First-principles data

[HSE06] KFeTe₂ (space group C2/c, No. 15), +1.5% (010) biaxial strain: calculated bandgap = 1.37 eV
[PBEsol] Rh₆B₂Sn₅ (space group P6̄2m, No. 189): unit-cell edge length a = 6.580 Å, c = 5.548 Å, density ρ = 9.839 g/cm³, average nearest-neighbor distance ⟨dNN⟩ = 2.377 Å, shortest bond length from Sn to its first coordination sphere = 2.658 Å, longest Sn bond length in the first coordination shell = 2.854 Å; vs lab value: a = 6.548, c = 5.573 Å (diffraction)
[CHGNet 0.3.0 (machine-learned potential)] KNiP₃O₉ (space group R3, No. 146), -0.75% (112̄0) biaxial strain: strain energy per atom = 0.271 meV per atom, direction-averaged in-plane stress σip (positive for tension) = -0.406 GPa
[PBE+D3(BJ)] BiGaSe2Te (space group R3m): cell volume per atom = 26.0 Å³ per atom
[PET-OMat-S (machine-learned potential)] MgLiP (space group P-62m): modulus of rigidity (Hill average) = 43.15 GPa, modulus of elasticity (Hill average) = 104.2 GPa, elastic constant C11 = 120.9 GPa, elastic constant C12 = 28.58 GPa, elastic constant C13 = 22.14 GPa, elastic constant C33 = 147.0 GPa
[PBE] NiBi₂SnO₆ (space group R3, No. 146): magnetization M = 0.20 μB per atom
[r2SCAN+rVV10] LiTi₃O₆ (space group P3̄m1, No. 164): magnetization M = 0.10 μB per atom
[PBE] HfTi₂N₃ (space group Immm, No. 71): density of states within about 0.2 eV of the Fermi energy = 0.404 states/eV per atom
[MACE-MPA-0 (machine-learned potential)] CoNi₄Si₁₀ (space group C2/m, No. 12), +0.5% (001) biaxial strain: cell volume per atom = 13.4 Å³ per atom
[PBEsol] GaAl₂As₂P (space group P3m1, No. 156): elastic-constant Debye temperature TD = 395.0 K
[r²SCAN] Pb₄HfZrSn₂O₁₂ (space group Amm2, No. 38), (100) plane strained biaxially by +1%, remaining dimensions unchanged (remark: doubtful: it includes the strain energy of another functional's geometry): strain energy per atom = 1.249 meV per atom
[SCAN] YRh₂Si₂ (space group I4/mmm, No. 139): calculated bandgap = 0.00 eV
[PBE] HfTi₃NbN₅ (space group R3m, No. 160): formation energy per atom = -1.58 eV per atom
[rev-vdW-DF2] InB₅N₆ (space group Cm, No. 8) (remark: doubtful): mh* (harmonic average over directions) = 0.987 m_e
[PBEsol] Na₂TaNbO₆ (space group R3, No. 146): calculated direct band gap = 2.568 eV
[PBEsol] AlGaP2 (space group P-4m2), -1% biaxial strain in the (001) plane: mh* (harmonic average over directions) = 0.286 m_e, strain energy per atom = 1.807 meV per atom, direction-averaged in-plane stress σip (positive for tension) = -1.378 GPa
[PBEsol+SOC] rock-salt SnSe (space group Fm3̄m, No. 225): calculated direct band gap = 0.202 eV; vs lab value: SnSe (orthorhombic, Pnma): smallest direct gap = 1.2 eV (300 K)
[PET-MAD-S 1.6 (machine-learned potential)] La3YC (space group Pm-3m): vL (polycrystal) = 3.271 km/s, transverse sound velocity vt of the polycrystalline aggregate = 1.814 km/s, elastic-constant Debye temperature TD = 192.9 K
[optB86b-vdW] SbPbPO₆ (space group P312, No. 149), lattice parameters set to SbPbAsO₆ values: mh* (harmonic average over directions) = 0.764 m_e
[PBE+D3(BJ)] BaSrF₂Cl₂ (space group Imma, No. 74): cell volume per atom = 21.8 Å³ per atom
[PBE] ZrTiSi₄ (space group Amm2, No. 38): cell volume per atom = 15.6 Å³ per atom
[PBE] Li₂ZrMoO₆ (space group R3, No. 146): formation energy per atom = -2.48 eV per atom
[PBEsol] WTe₂, atomically thin sheet: conduction band minimum below the vacuum level = 3.51 eV
[LDA] Be4I5Br3 (space group P1), -1% biaxial strain in the (001) plane: mh* (harmonic average over directions) = 2.925 m_e
[PBE] Ag₂PbO₂ (space group C2/c, No. 15), -3% strain applied along the [100] axis: strain energy per atom = 2.109 meV per atom, applied uniaxial stress (σ > 0 for tension) = -1.121 GPa
[PBEsol] heterosite FePO₄ (remark: not the ground state): cell volume per atom = 11.0 Å³ per atom; vs lab value: volume = 11.32 Å³/atom (diffraction)
[GLLB-SC] BaSrTi₂O₆ (space group P4/mmm, No. 123), -0.5% strain applied along the [001] axis: calculated bandgap = 3.74 eV; vs lab value: Ba0.5Sr0.5TiO3 (alloy, Pm-3m): optical gap = 3.2 eV (film, spin-coated at 8000 rpm on Si(100), annealed 850 C, reflectance Tauc plot)
[PBEsol] Fe5Co4Pd (space group P4/mmm), +1% biaxial strain in the (001) plane, other dimensions held: density of states within about 0.2 eV of the Fermi energy = 0.762 states/eV per atom, spin polarisation in the vicinity of the Fermi level = -64.24 %, largest local magnetic moment (spin contribution) = 2.871 Bohr magnetons, direction-averaged in-plane stress σip (positive for tension) = 4.365 GPa
[PBEsol] MoW₂Se₉ (space group Cmmm, No. 65): density of states within about 0.4 eV of the Fermi energy = 0.776 states/eV per atom
[PBE] Cd2LiGe (space group F-43m), at 3 GPa: cell volume per atom = 18.9 Å³ per atom
[PBE0@PBE] As2Te3, sheet, +1.6% biaxial strain in its plane: calculated bandgap = 1.46 eV
[LDA] GaSe, sheet, +2% biaxial strain in its plane: strain energy per atom = 6.947 meV per atom, mean in-plane 2D stress (positive = tensile) = 1.752 N/m